compound, symmetry, theory, remark, result, experiment
trigonal Ni(OH)2, "P-3m1, no. 164", r2SCAN, -, largest atomic magnetic moment 1.68 μB; magnetisation μ_0M 0.00 T; energy advantage of parallel spin alignment over the best alternative arrangement -2 meV per magnetic atom, "ordered moment = 2 μB (beta, brucite type, powder, for Ni, neutron diffraction)"
orthorhombic lithium manganese fluoride Li2Mn3F12, "Cmm2, no. 35", r2SCAN+U, the magnetic order is undecided, largest atomic magnetic moment 4.12 μB; magnetisation μ_0M 0.66 T; energy advantage of parallel spin alignment over the best alternative arrangement 0.0 meV per magnetic atom, -
monoclinic potassium yttrium manganese telluride KYMn2Te4, "Cm, no. 8", r2SCAN, -, largest atomic magnetic moment 4.42 μB; magnetisation μ_0M 0.00 T; energy advantage of parallel spin alignment over the best alternative arrangement -66 meV per magnetic atom, -
La2Cr2O3S2, I4/mmm, r2SCAN, -, largest atomic magnetic moment 2.91 μB; magnetisation μ_0M 0.00 T; absolute value of the spin polarization at E_F 0.0 %; energy advantage of parallel spin alignment over the best alternative arrangement -210 meV per magnetic atom, -
orthorhombic strontium manganese oxide Sr4MnO5, "Cmcm, no. 63", r2SCAN, -, largest atomic magnetic moment 2.99 μB; magnetisation μ_0M 0.00 T; absolute value of the spin polarization at E_F 0.0 %; energy advantage of parallel spin alignment over the best alternative arrangement -36 meV per magnetic atom, -
LiMnTe2, Pna21, r2SCAN, -, largest atomic magnetic moment 4.08 μB; magnetisation μ_0M 0.38 T; absolute value of the spin polarization at E_F 100 %; energy advantage of parallel spin alignment over the best alternative arrangement 22 meV per magnetic atom, -
cubic rubidium uranium hafnium selenide Rb2UHfSe6, "Fm-3m, no. 225", r2SCAN+rVV10, -, largest atomic magnetic moment 1.26 μB; magnetisation μ_0M 0.00 T; absolute value of the spin polarization at E_F 0.0 %; energy advantage of parallel spin alignment over the best alternative arrangement -7 meV per magnetic atom, -
triclinic nickel vanadium fluoride NiVF8, "P-1, no. 2", r2SCAN+U, the magnetic order is undecided, largest atomic magnetic moment 1.70 μB; magnetisation μ_0M 0.08 T; energy advantage of parallel spin alignment over the best alternative arrangement 0.0 meV per magnetic atom, -
monoclinic barium cobalt iron oxide Ba2CoFeO6, "Cc, no. 9", r2SCAN+U, -, largest atomic magnetic moment 2.88 μB; magnetisation μ_0M 0.00 T; energy advantage of parallel spin alignment over the best alternative arrangement -19.1 meV per magnetic atom, -
NaTi2Cl6, Fdd2, PBE, -, largest atomic magnetic moment 1.13 μB; magnetisation μ_0M 0.16 T; absolute value of the spin polarization at E_F 100 %; energy advantage of parallel spin alignment over the best alternative arrangement 16 meV per magnetic atom, -
orthorhombic rubidium thallium chromium selenide Rb2TlCrSe3, "Ama2, no. 40", PBE, -, largest atomic magnetic moment 2.72 μB; magnetisation μ_0M 0.00 T; energy advantage of parallel spin alignment over the best alternative arrangement -43 meV per magnetic atom, -
cubic zirconium nickel telluride ZrNi4Te, "F-43m, no. 216", r2SCAN, -, largest atomic magnetic moment 0.45 μB; magnetisation μ_0M 0.26 T; absolute value of the spin polarization at E_F 8 %; energy advantage of parallel spin alignment over the best alternative arrangement 8 meV per magnetic atom, -